Computed values

Formula, Space group, Theory, Remark, Result, expt.
CeCoGe2, Cmcm, r²SCAN, -, largest site-resolved magnetic moment 0.84 Bohr magnetons; Js 0.00 T; magnitude of the spin polarization at the Fermi level 0.00 %; energy gain of the FM state over the most stable alternative spin configuration -16 meV per magnetic atom, -
UAlGe2, P4/mmm, r²SCAN, -, largest site-resolved magnetic moment 1.88 Bohr magnetons; Js 0.00 T; magnitude of the spin polarization at the Fermi level 0.00 %; energy gain of the FM state over the most stable alternative spin configuration -85 meV per magnetic atom, -
AsGaNi6, Fm-3m, r²SCAN, the magnetic order is undecided, largest site-resolved magnetic moment 0.13 Bohr magnetons; Js 0.09 T; magnitude of the spin polarization at the Fermi level 49 %; energy gain of the FM state over the most stable alternative spin configuration 0.0 meV per magnetic atom, -
FeMg3O4, Pm-3m, r²SCAN+U, the magnetic order is undecided, largest site-resolved magnetic moment 3.40 Bohr magnetons; Js 0.00 T, -
Gd4Ga2O9, P21/c, r²SCAN, the magnetic order is undecided, largest site-resolved magnetic moment 6.86 Bohr magnetons; Js 0.00 T; energy gain of the FM state over the most stable alternative spin configuration -3 meV per magnetic atom, -
LiO10V4, P2_1, r²SCAN+U, the magnetic order is undecided, largest site-resolved magnetic moment 0.52 Bohr magnetons; Js 0.06 T; energy gain of the FM state over the most stable alternative spin configuration 0.0 meV per magnetic atom, -
BiInTi6, Pm-3, r²SCAN, -, largest site-resolved magnetic moment 0.81 Bohr magnetons; Js 0.54 T; magnitude of the spin polarization at the Fermi level 7 %; energy gain of the FM state over the most stable alternative spin configuration 14 meV per magnetic atom, -
Mn5Ga2Si, I4/mmm, r²SCAN, the magnetic order is undecided, largest site-resolved magnetic moment 3.51 Bohr magnetons; Js 0.76 T; magnitude of the spin polarization at the Fermi level 21 %; energy gain of the FM state over the most stable alternative spin configuration -60 meV per magnetic atom, -
Hf2NbMn3, Amm2, r²SCAN, the magnetic order is undecided, largest site-resolved magnetic moment 3.26 Bohr magnetons; Js 0.00 T; magnitude of the spin polarization at the Fermi level 0.00 %, -
Cr2O8SeSn, Cmmm, r²SCAN+U, -, largest site-resolved magnetic moment 2.37 Bohr magnetons; Js 0.00 T; energy gain of the FM state over the most stable alternative spin configuration -45 meV per magnetic atom, -
Al3B6Fe20, Fm-3m, r²SCAN, -, largest site-resolved magnetic moment 2.60 Bohr magnetons; Js 1.82 T; magnitude of the spin polarization at the Fermi level 29 %; energy gain of the FM state over the most stable alternative spin configuration 158 meV per magnetic atom, -
CFe6Ga2, P4/mmm, r²SCAN, -, largest site-resolved magnetic moment 2.75 Bohr magnetons; Js 0.61 T; magnitude of the spin polarization at the Fermi level 9 %; energy gain of the FM state over the most stable alternative spin configuration -27 meV per magnetic atom, -
C36 Fe2Zr, -, r²SCAN, -, largest site-resolved magnetic moment 2.60 Bohr magnetons; Js 0.94 T; magnitude of the spin polarization at the Fermi level 10 %; energy gain of the FM state over the most stable alternative spin configuration 67 meV per magnetic atom, "Fe2Zr (Fd-3m): ordered moment 2.11 μB (single crystal, for Fe, 4.2 K, polarized and unpolarized neutron diffraction); Fe2Zr (MgCu2 type, Fd-3m): saturation moment per atom 1.03 μB"
pyrochlore thallium iridate, -, r²SCAN, -, largest site-resolved magnetic moment 0.45 Bohr magnetons; Js 0.17 T; magnitude of the spin polarization at the Fermi level 97 %; energy gain of the FM state over the most stable alternative spin configuration 8 meV per magnetic atom, -
CoFe3Sc2, R-3m, r²SCAN, -, largest site-resolved magnetic moment 2.62 Bohr magnetons; Js 0.91 T; magnitude of the spin polarization at the Fermi level 19 %; energy gain of the FM state over the most stable alternative spin configuration 202 meV per magnetic atom, -
PuSi3V, P6_3/mmc, r²SCAN, -, largest site-resolved magnetic moment 4.86 Bohr magnetons; Js 0.00 T; magnitude of the spin polarization at the Fermi level 0.00 %; energy gain of the FM state over the most stable alternative spin configuration -76 meV per magnetic atom, -
ZnTi6N4, P63/mmc, r²SCAN, the magnetic order is undecided, largest site-resolved magnetic moment 0.11 Bohr magnetons; Js 0.05 T; magnitude of the spin polarization at the Fermi level 13 %; energy gain of the FM state over the most stable alternative spin configuration 2 meV per magnetic atom, -
Co3O6Rb, C2/m, r²SCAN, -, largest site-resolved magnetic moment 0.90 Bohr magnetons; Js 0.00 T; energy gain of the FM state over the most stable alternative spin configuration -25 meV per magnetic atom, -
chromium monoboride (CrB), Cmcm, r²SCAN, -, largest site-resolved magnetic moment 0.59 Bohr magnetons; Js 0.00 T; magnitude of the spin polarization at the Fermi level 0.00 %; energy gain of the FM state over the most stable alternative spin configuration -8 meV per magnetic atom, -
BaNbO6SiSr, F-43m, GGA-PBEsol, the magnetic order is undecided, largest site-resolved magnetic moment 0.45 Bohr magnetons; Js 0.10 T; magnitude of the spin polarization at the Fermi level 82 %; energy gain of the FM state over the most stable alternative spin configuration 3 meV per magnetic atom, -
BaFeF4, Cmc21, HSEsol, -, largest site-resolved magnetic moment 3.40 Bohr magnetons; Js 0.00 T; energy gain of the FM state over the most stable alternative spin configuration -24 meV per magnetic atom, ordered moment 4.2 μB (for Fe)
Mn3AlC, Pm-3m, r²SCAN, -, largest site-resolved magnetic moment 2.96 Bohr magnetons; Js 0.00 T; magnitude of the spin polarization at the Fermi level 0.00 %; energy gain of the FM state over the most stable alternative spin configuration -16 meV per magnetic atom, "ordered moment 1.25 μB (perovskite type, for Mn), saturation moment per atom 0.726 μB (powder, 77 K, Faraday balance)"
CuNiO12V4, P-1, r²SCAN+U, -, largest site-resolved magnetic moment 1.68 Bohr magnetons; Js 0.00 T; energy gain of the FM state over the most stable alternative spin configuration -1 meV per magnetic atom, -
Co6Ge6Sc, P6/mmm, r²SCAN, the magnetic order is undecided, largest site-resolved magnetic moment 0.40 Bohr magnetons; Js 0.00 T; magnitude of the spin polarization at the Fermi level 0.00 %; energy gain of the FM state over the most stable alternative spin configuration -1 meV per magnetic atom, -
Al2NZr3, P4_132, r²SCAN, the magnetic order is undecided, largest site-resolved magnetic moment 0.07 Bohr magnetons; Js 0.06 T; magnitude of the spin polarization at the Fermi level 30 %, -
L21 Co2GaNb, -, r²SCAN, -, largest site-resolved magnetic moment 1.18 Bohr magnetons; Js 0.45 T; magnitude of the spin polarization at the Fermi level 100 %; energy gain of the FM state over the most stable alternative spin configuration 121 meV per magnetic atom, saturation moment per atom 0.347 μB (L2_1)
Na4NiO4, P-1, r²SCAN+U, -, largest site-resolved magnetic moment 1.99 Bohr magnetons; Js 0.00 T; energy gain of the FM state over the most stable alternative spin configuration -10 meV per magnetic atom, -
CaMg14MnO16, P4/mmm, r²SCAN+U, -, largest site-resolved magnetic moment 4.18 Bohr magnetons; Js 0.00 T; energy gain of the FM state over the most stable alternative spin configuration -24 meV per magnetic atom, -
Mo2Si3Ti3, Amm2, r²SCAN, the magnetic order is undecided, largest site-resolved magnetic moment 0.13 Bohr magnetons; Js 0.04 T; magnitude of the spin polarization at the Fermi level 3 %, -
YTa2Ru3, P4/mmm, r²SCAN, -, largest site-resolved magnetic moment 0.25 Bohr magnetons; Js 0.00 T; magnitude of the spin polarization at the Fermi level 0.00 %; energy gain of the FM state over the most stable alternative spin configuration -9 meV per magnetic atom, -
GdInO3, Pnma, r²SCAN, the magnetic order is undecided, largest site-resolved magnetic moment 6.85 Bohr magnetons; Js 0.00 T; energy gain of the FM state over the most stable alternative spin configuration -1 meV per magnetic atom, -
orthorhombic bismuth manganese trioxide, -, r²SCAN, -, largest site-resolved magnetic moment 3.43 Bohr magnetons; Js 0.79 T; magnitude of the spin polarization at the Fermi level 100 %; energy gain of the FM state over the most stable alternative spin configuration 26 meV per magnetic atom, "BiMnO3 (monoclinic perovskite, C2): ordered moment 3.2 μB (for Mn, 20 K, neutron powder diffraction); BiMnO3 (perovskite): saturation moment per atom 0.72 μB"